First-principles data

BEEF-vdW predicts that cubic perovskite BaOsO3 (under 8 GPa) has a volume per atom of 12.9 Å³ per atom.

GGA-PBEsol predicts that Ti2S [P6_3/mmc] has a volume per atom of 15.5 Å³ per atom. In experiments on Ti2S (Pnnm), the volume is 14.72 Å³/atom (diffraction).